First-principles data

HfRhSi, (100) film, about 13 Å thick, with Ti for the outermost Hf / GGA-PBEsol / computed bandgap energy: 0.00 eV
BaSi2 [P4332] / LDA / computed bandgap energy: 0.00 eV; vs lab value: BaSi2 (Pnma): band gap 1.24 eV (diffuse reflectance)